First-principles data

Within r²SCAN, tin substituting for aluminum (site 2 of 2) in rhombohedral Al4Ga4PAs7 in R3, rhombohedral (1 out of 8) is found to have a lattice constant a of 9.901 Å, a lattice constant c of 11.95 Å, a mean distance from the doped site to its 4 nearest neighbours of 2.694 Å and a change in volume per atom of 1.613 %.
Cobalt substituting for ruthenium in L12 Ru3Nb in Pm-3m, cubic (x_Co = 4.17%) was studied in r²SCAN, where its lattice constant a equals 3.862 Å, its mean distance from the doped site to its 12 nearest neighbours equals 2.703 Å and its change in volume per atom equals -0.708 %.
trigonal Be2MgP2 in P-3m1, trigonal was studied in HSE, where its lattice constant a equals 3.634 Å, its lattice constant c equals 6.198 Å, its density equals 2.443 g/cm³, its mean distance to the nearest neighbour equals 2.293 Å and its shortest distance between two atoms equals 2.198 Å. In experiments on it, a = 3.65, c = 6.222 Å (Guinier X-ray powder diffraction).
Within rev-vdW-DF2, orthorhombic VS2 in Cmce, orthorhombic is found to have a lattice constant a of 3.167 Å, a lattice constant b of 5.471 Å, a lattice constant c of 23.29 Å, a density of 3.787 g/cm³, a mean distance to the nearest neighbour of 2.346 Å and a mean spacing of the layers of 5.822 Å.
Hydrogen substituting for oxygen (site 2 of 3) in trigonal Mo2Ag6O7F3Cl in P3m1, trigonal (1 out of 14) was studied in r²SCAN, where its lattice constant a equals 7.429 Å, its lattice constant c equals 5.841 Å, its mean distance from the doped site to its nearest neighbour equals 1.797 Å and its change in volume per atom equals -0.821 %.
Within r²SCAN, tetragonal TiHf5C6 in P4/mmm, tetragonal is found to have a lattice constant a of 3.254 Å and a lattice constant c of 13.76 Å.
GaAlSSe2 in Cc was studied in HSE, where its lattice constant a equals 6.624 Å, its lattice constant b equals 11.69 Å and its lattice constant c equals 6.673 Å.
Phosphorus substituting for antimony in enargite-type Cu3SbS4 (1 out of 4) was studied in r²SCAN, where its lattice constant a equals 7.467 Å, its lattice constant b equals 6.483 Å, its lattice constant c equals 6.208 Å, its mean distance from the doped site to its 4 nearest neighbours equals 2.115 Å and its change in volume per atom equals -2.930 %.
Within HSE, selenium substituting for oxygen (site 3 of 4) in monoclinic NaH2S2O4 in C2, monoclinic (x_Se = 12.5%) is found to have a lattice constant a of 16.41 Å, a lattice constant b of 6.677 Å, a lattice constant c of 5.845 Å, a mean distance from the doped site to its nearest neighbour of 2.104 Å and a change in volume per atom of 15.31 %.
Within r²SCAN, tetragonal Rh3MnZr4 in P4/mmm, tetragonal is found to have a lattice constant a of 3.289 Å, a lattice constant c of 12.76 Å, a density of 8.764 g/cm³, a mean distance to the nearest neighbour of 2.798 Å and a shortest distance between two atoms of 2.781 Å.
Within r²SCAN, germanium substituting for gallium in tetragonal GaAgSc2 in P4/mmm, tetragonal (1 out of 8) is found to have a lattice constant a of 3.332 Å, a lattice constant c of 6.955 Å, a mean distance from the doped site to its 8 nearest neighbours of 2.884 Å and a change in volume per atom of -0.064 %.
monoclinic ZrHfCa2Sb4 in P2/m, monoclinic was studied in r²SCAN, where its lattice constant a equals 7.304 Å, its lattice constant b equals 4.218 Å and its lattice constant c equals 7.704 Å.